Calculated properties

crystal & symmetry & case & theory & remark & result & lab value \\
\hline
cubic IrGe2 & Fm-3m & - & hybrid DFT (HSE06) & without LO-TO splitting & highest Γ-point phonon frequency 180 cm⁻¹ & - \\
monoclinic Sr5BaSSe3Te2 & Cm & - & SevenNet-0 (machine-learned potential) & without LO-TO splitting & highest Γ-point phonon frequency 182 cm⁻¹ & - \\
trigonal Sn2TaTi3 & P-3m1 & - & DFT (r2SCAN) & - & electrical resistivity at 300 K 74.9 μΩ·cm & - \\
Sb2Ge2O7 & C2/m & at 12 GPa & AM05 & - & mean high-frequency relative permittivity 5.475; mean long-wavelength refractive index 2.340 & - \\
calcite-type LuBO3 & - & - & PET-OMAD-S (machine-learned potential) & - & GH 31.45 GPa; Young's modulus (Voigt–Reuss–Hill average) 86.17 GPa; elastic stiffness c11 184.3 GPa; elastic stiffness c12 91.06 GPa; elastic stiffness c13 88.18 GPa; elastic stiffness c33 119.0 GPa & - \\
orthorhombic In4NAs3 & Amm2 & - & DFT-PBEsol & without LO-TO splitting & highest Γ-point phonon frequency 434 cm⁻¹ & - \\
monoclinic Ga2HgS2Se2 & C2 & [100]–[010] shear strain: +1.5% & DFT (r2SCAN) & - & mean distance to the closest neighbouring atom 2.368 angstrom; shortest bond length from Se to its first coordination sphere 2.408 angstrom; maximum distance from Se to its first-shell neighbors 2.659 angstrom & - \\
monoclinic Cu3TaTi2 & P2/m & in the unit cell of Ti2TaAl3 & optB88-vdW & - & average DOS within approximately ±0.2 eV of the Fermi level 1.190 states/eV per atom & - \\
stannite HgCu2GeS4 & I-42m & -0.75% uniaxial strain parallel to [110] & hybrid DFT (HSE06) & - & V/N 20.1 Å3/atom & unstrained HgCu2GeS4 (I-42m): volume = 19.84 Å³/atom (diffraction) \\
monoclinic SnHgCu2S3Te & Cm & - & DFT-PBEsol & - & bulk elastic modulus 67 GPa & - \\
RbNbF3 & Pm-3m & - & PET-OMat-S (machine-learned potential) & - & highest phonon frequency at q = 0 for the cell used in the calculation 499.6 cm⁻¹ & - \\
Pd5GaSe & P4/mmm & - & DFT-PBEsol & - & V/N 15.4 Å3/atom & - \\
triclinic Sn2BeMgP2As2 & P1 & +3% (001) biaxial strain & PET-OMat-S (machine-learned potential) & - & strain energy 11.08 meV/atom; mean in-plane stress σ∥ (positive = tensile) 2.337 GPa & - \\
tetragonal Cu2SrO2 & I41/amd & -1% uniaxial strain parallel to [001] & HSE03 & - & calculated min. direct gap 3.027 eV & Cu2SrO2 (I41/amd): band gap = 3.2 eV (p-type) \\
orthorhombic ZnHgCd2Se3S & Pmm2 & -2.4% (001) biaxial strain & M06-SX & - & calculated VBM–CBM gap 1.22 eV & - \\
orthorhombic W2NbCN2 & Amm2 & - & DFT-PBEsol & - & lowest ω_opt(Γ) (< 0 if imaginary) 131.5 cm⁻¹; electron-phonon coupling constant λ 0.531; electron mean free path at 300 K 5.932 nm & - \\